Task: estimate the MS0 result for Ga replacing Zn in Ag3ZnIn3 (P6_3/mmc) (1 in 4).
Answer: mean density of states in a window of roughly ±0.4 eV centred on EF 0.323 states/eV per atom

Q: What does r²SCAN give for Mo4Rh2AlNi (P4/mmm)?
A: The mean density of states in a window of roughly ±0.4 eV centred on EF is 0.710 states/eV per atom and the formation energy referenced to the P4/mmm phases of Mo2RhAl and Mo2RhNi is -8.386 meV per atom.

Q: What does HSE06 give for galena (PbS) (Fm-3m)?
A: The cell volume per atom is 26.6 Å3/atom.
Measurements on it find a volume of 25.91 Å³/atom (150 K, diffraction).

Task: estimate the HSE06 result for Pd2Ni (I4/mmm).
Answer: net magnetization 0.59 Bohr magnetons per atom

Task: estimate the PBEsol result for a neutral Nb antisite on the W site in NbW2Mo8 (C2/m) (33-atom cell).
Answer: mean density of states in a window of roughly ±0.4 eV centred on EF 0.550 states/eV per atom

Task: estimate the r²SCAN result for Ca substituting for Sr in Sr4SbAs (P4/mmm) (1 in 16).
Answer: mean density of states in a window of roughly ±0.4 eV centred on EF 0.459 states/eV per atom

Task: estimate the LDA result for the (100) surface of YFePdSi2 (I-4m2) (11.8 Å film).
Answer: mean density of states in a window of roughly ±0.2 eV centred on EF 0.716 states/eV per atom, near-EF spin polarization -7.07 % and highest spin magnetic moment among all atomic sites 1.485 μB

Q: What does rev-vdW-DF2 give for ZrNi4In (F-43m)?
A: The mean density of states in a window of roughly ±0.4 eV centred on EF is 0.837 states/eV per atom.

Task: estimate the SevenNet-0 (machine-learned potential) result for AgCuF3 (Pnma).
Answer: cell volume per atom 12.8 Å3/atom

Q: What does r²SCAN give for the (11-20) surface of BaVRuO6 (P312) (10.2 Å film) (remark: not the ground state)?
A: The net magnetization is 0.11 Bohr magnetons per atom.

Task: estimate the optPBE-vdW result for Ag replacing Au (site 3 of 4) in Au4Ga3Sb3 (P3m1) (1 in 12) (remark: doubtful: it includes the strain energy of another functional's geometry).
Answer: energy of substitution 0.54 eV

Q: What does LDA give for a sheet of W2SeTe3 (P2/m) (4 layers)?
A: The E_vac − E_CBM is 3.91 eV.

Q: What does PBEsol give for As replacing Sb in ordered InP0.75Sb0.25 (Amm2) (1 in 4)?
A: The energy of substitution is -0.45 eV.

Q: What does HSE12s give for the (010) surface of Y3Co2Sn3 (C2/m) (8.6 Å film) (remark: doubtful: it includes the strain energy of another functional's geometry)?
A: The γ_surf is 1.60 J/m2.

Task: estimate the HSE06 result for a neutral As-site vacancy (site 3 of 3) in Ga6PAs5 (C2) (36-atom cell, from the pure elements) (remark: doubtful: it includes the strain energy of another functional's geometry).
Answer: formation energy E_f 3.92 eV

Q: What does HSEsol give for the (001) surface of ZrInSn (Cmcm) (10.4 Å film) (remark: doubtful: it includes the strain energy of another functional's geometry)?
A: The γ_surf is 1.34 J/m2.